MACE-MPA-0 (machine-learned potential) predicts that MnFeAuAl (F-43m) has a vL (polycrystal) of 4.558 km/s, a polycrystalline transverse sound velocity of 2.078 km/s and a Debye temperature (elastic) of 288.9 K. r2SCAN predicts that Pb3NiTa2O9 (Cm) has a magnetic moment of 0.1 μB per atom. r2SCAN predicts that PtCu (Pm-3m) has an electronic DOS in a window of about ±0.2 eV centered on the Fermi energy of 0.966 states/eV per atom, an avg. Fermi velocity vF of 3.314 10⁵ m/s and an energy per atom referenced to the P3m1 structure of -1.11 meV atom⁻¹. PBEsol gives AlGaO3 (R-3) (-1.5% biaxial strain in the (0001) plane) a volume per atom of 9 Å^3/atom. LDA predicts that a 2D sheet of WSe2 (fixed WS2 cell) has an EA of 3.8 eV. LAK predicts that MgZr2O5 (Cmcm) has an E_form of -3.6 eV per atom. LDA+SOC predicts that B2 NbRu (Pm-3m) has an electronic DOS in a window of about ±0.2 eV centered on the Fermi energy of 1.532 states/eV per atom and an avg. Fermi velocity vF of 3.276 10⁵ m/s. PBEsol predicts that Sr3CaSe4 (Cmmm) (remark: doubtful) has a me* of 0.39 m_0. CHGNet 0.3.0 (machine-learned potential) gives dolomite-type CaB2SnO6 a volume per atom of 11 Å^3/atom. In the lab, it shows a volume of 10.96 Å³/atom (diffraction). r2SCAN gives YAlN2 (P3m1) a mh* (harmonic average over directions) of 1.808 m_0. PET-OMat-S (machine-learned potential) gives CuCoSe2 (P3m1) (remark: not the ground state) a minimum optical phonon frequency ω_min at the Γ point (imaginary modes negative) of 46.06 cm^-1. PBE gives TaVO5 (Pm) (under 3 GPa) a volume per atom of 12 Å^3/atom. Experiment gives TaVO5 (Pnma) at ambient pressure a volume of 16.19 Å³/atom (diffraction). rev-vdW-DF2 predicts that Hf3S2Se3Te (P3m1) has an E_form of -1.4 eV per atom. PBE+D3(BJ) gives MoSeTe (P-6m2) a volume per atom of 22 Å^3/atom. WC gives HfSnO4 (P21/c) a calculated electronic band gap of 2.5 eV. PBE predicts that CaMgF4 (Cmc21) (at 8 GPa) has a unit cell dimension a of 3.792 Å, a b lattice parameter of 14.02 Å, a lattice parameter c of 5.287 Å, a ρ of 3.317 g/cm3, a mean nearest-neighbour (NN) spacing of 1.986 Å and a shortest Mg nearest-neighbour distance of 1.902 Å. PBE predicts that SiSn (R3m) has an electronic DOS in a window of about ±0.2 eV centered on the Fermi energy of 0.173 states/eV per atom. B3LYP predicts that hexagonal BN has a calculated direct band gap of 5.224 eV. When BN (hexagonal (h-BN), P63/mmc) is measured, the smallest direct gap is 6.4 eV (film, 300 K, photocurrent spectroscopy). PBE predicts that Ga2Al2PAs3 (Cm) has a mh* (harmonic average over directions) of 0.185 m_0. revPBE gives CoPd (Pm-3m) a magnetic moment of 1.1 μB per atom. Experiment gives CoPd (alloy, Fm-3m) a saturation moment per atom of 1.165 μB (magnetic induction). PBEsol gives wurtzite AlN (P63mc) (+1.5% biaxial strain in the (0001) plane, other dimensions held) (remark: without LO-TO splitting) a top zone-centre optical mode of 695 cm^-1. When AlN (F-43m) is measured, the highest zone-centre phonon is 646 cm⁻¹ (film, infrared spectroscopic ellipsometry). PET-MAD-S 1.6+D3(BJ) (machine-learned potential) gives SiS2 (P42/nmc) (remark: without LO-TO splitting) a top zone-centre optical mode of 643 cm^-1. Experimentally, SiS2 (bulk chain structure of edge-sharing tetrahedra, Ibam) has a highest zone-centre phonon of 630 cm⁻¹ (Raman). PBE+D3 gives In2GaSb3 (I-4m2) ((001)-plane biaxial strain: +2%) a calculated electronic band gap of 0.0 eV. PBE gives rocksalt PbSe (Fm-3m) ((111)-plane biaxial strain: +2%) (remark: without LO-TO splitting) a top zone-centre optical mode of 34 cm^-1. In experiments on unstrained PbSe (Fm-3m), the zone-centre TO phonon is 44 cm⁻¹ (300 K). PBEsol gives K2TlScBr6 (Fm-3m) (at 8 GPa) a volume per atom of 29 Å^3/atom. r2SCAN predicts that Mg2ZnO3 (P3m1) ((0001)-plane biaxial strain: -1.6%) has a me* of 0.33 m_0. PBE gives PbZrO3 (Pm-3m) (fixed PbTiO3 cell) a me* of 0.26 m_0. HSE06 gives a 2D sheet of ZrS2 a calculated electronic band gap of 1.8 eV. PBE predicts that TiHf3C3N (R3m) has a volume per atom of 12 Å^3/atom. PBE+D3(BJ) predicts that O3-NiO2 (relaxed from R-3m) has an energy per atom referenced to the I4/m structure of -35.80 meV atom⁻¹. LDA gives GaB2Al3P6 (P31m) a mh* (harmonic average over directions) of 0.398 m_0. GW (G0W0@PBE) predicts that ScInN2 (P4/mmm) has a calculated electronic band gap of 1.2 eV.